formula, space group, system, functional, remark, result, measured
ThCu₂Br₆, #162, -, HSE06+D3(BJ), doubtful, hole mass (harmonic mean over directions) 1.302 m_e, -
PdRuSc₂, #123, cell parameters taken from Sc₂RuNi, HSE06, "doubtful: differences from other cells or methods may come from unequal k-meshes, smearings or other settings", lowest optical phonon at the zone centre (negative if imaginary) 146.2 cm⁻¹, -
Nb10MnRe, I4/mmm, -, HSE06, -, volume 16.9 Å³/atom, -
In4HgSeTe2, P2/m, at 2 GPa, PBEsol, -, volume 26.2 Å³/atom, -
Cu₅MoNbTi, #123, -, PET-OMat-S (machine-learned potential), -, shear modulus (Hill average) 48.61 GPa; Young's modulus (Hill average) 132.0 GPa; elastic constant C11 195.1 GPa; elastic constant C12 141.0 GPa; elastic constant C13 139.1 GPa; elastic constant C33 168.2 GPa, -
LiCuInGaTe4, I-4, -, TPSS, doubtful: it includes the strain energy of another functional's geometry, formation energy -0.41 eV/atom, -
ordered Cd₀.₂₅Zn₀.₅Hg₀.₂₅S₀.₂₅Te₀.₇₅, #38, -, Stillinger-Weber (force field), -, bulk modulus 57 GPa, -
BiPbPtO₆, #149, +1.2% equibiaxial strain in (0001), HSE06, -, lowest optical phonon at the zone centre (negative if imaginary) 82.99 cm⁻¹, -
IrBaGe, #129, +3% equibiaxial strain in (001), r2SCAN, doubtful: it relaxed to a cell whose proportions differ from the given one's by over 8%, volume 30.5 Å³/atom, -
Mg4SnZnO6, P-3m1, -, r2SCAN, -, density 5.060 g/cm³; mean distance to the nearest neighbour 2.143 Å; lattice constant a 3.038 Å; lattice constant c 15.49 Å; mean distance from the Sn site to its 6 nearest neighbours 2.498 Å, -
Tl2Se5, I4/m, -, PBEsol+D3(BJ), -, hole mass (harmonic mean over directions) 0.500 m_e, -
ordered Cu₂ZnSi₀.₅Ge₀.₅S₄, #6, -, HSE06, -, volume 18.6 Å³/atom, -
CuZr₂Mg, #99, -, PBEsol, -, formation energy -0.07 eV/atom, -
1T-tin(IV) selenide, #164, -, QSGW, -, calculated band gap 1.55 eV, "optical gap = 1.21 eV (300 K, piezoreflectance)"
Heusler SnNi₂Nb, -, -, LAK, -, density of states within about 0.2 eV of the Fermi level 0.490 states/eV per atom; mean Fermi velocity 4.305 10⁵ m/s, -
Cs2RbTlCl4, I4/mmm, +1% uniaxial strain along [001], PBEsol, without LO-TO splitting, highest zone-center phonon frequency 135 cm-1, -
Ga7AlN5As3, P3m1, -1.5% biaxial strain in the (0001) plane, LDA, -, calculated band gap 0.00 eV, -
Y₄N₃, #139, -, optB88-vdW, -, density of states within about 0.2 eV of the Fermi level 0.341 states/eV per atom, -
ZnGePAs, Cm, -, MACE-MPA-0 (machine-learned potential), -, volume 21.8 Å³/atom, -
Ca3Cd2Se4Te, Cm, -, PBEsol, -, mean electron effective mass 0.49 m_e, -
Pb₆SSe₅, #12, -, SCAN+rVV10, -, formation energy -0.57 eV/atom, -
ordered MgS₀.₈Te₀.₂, #119, +1% equibiaxial strain in (001), r2SCAN, -, lowest optical phonon at the zone centre (negative if imaginary) 55.75 cm⁻¹; mean electronic relative permittivity 4.087; long-wavelength refractive index (mean over directions) 2.022; birefringence (extraordinary less ordinary index) -0.005, -
CuBa₂O₂F₂, #139, -, r2SCAN, -, lowest optical phonon at the zone centre (negative if imaginary) 83.59 cm⁻¹, -
Sn2Si2CGe3, Pmm2, -, LDA, without LO-TO splitting, highest zone-center phonon frequency 500 cm-1, -
InCl2Br, C2/m, +3% shear strain between [010] and [001], LDA, -, calculated band gap 2.88 eV, -
Pt₂PdTe₆, #148, -, LDA, -, volume 23.8 Å³/atom, -
half-Heusler SnIrNb, -, -0.8% equibiaxial strain in (001), HSE06, -, calculated smallest direct gap 1.762 eV, -
Cu3VS3Se, R3m, -, PET-MAD-S 1.6 (machine-learned potential), -, lowest optical phonon at the zone centre (negative if imaginary) 79.99 cm⁻¹; mean lattice thermal conductivity at 300 K 7.863 W/(m K); lattice thermal conductivity across the c axis at 300 K 7.255 W/(m K); lattice thermal conductivity along the c axis at 300 K 9.080 W/(m K); mean lattice thermal conductivity at 300 K with a single isotope of each element 7.983 W/(m K), -
GaFe₅, #65, +0.8% equibiaxial strain in (001), HSE06, -, "density of states within about 0.2 eV of the Fermi level 0.282 states/eV per atom; spin polarisation near the Fermi level -25.64 %; largest spin moment on one atom 3.081 μB; energy relative to the unstrained cell 0.826 meV/atom; mean in-plane stress, positive in tension 1.282 GPa", -
ordered Sc₀.₂₅Ga₀.₅Al₀.₂₅N, #10, -, MACE-MPA-0 (machine-learned potential), -, lowest optical phonon at the zone centre (negative if imaginary) 87.04 cm⁻¹, -
AlNi₇, #139, -, PBEsol+SOC, -, "density of states within about 0.2 eV of the Fermi level 1.301 states/eV per atom; largest spin moment on one atom 0.462 μB; largest orbital moment on one atom, in size 0.038 μB", -
TiHf₂S₆, #164, -, LDA, -, volume 19.6 Å³/atom, -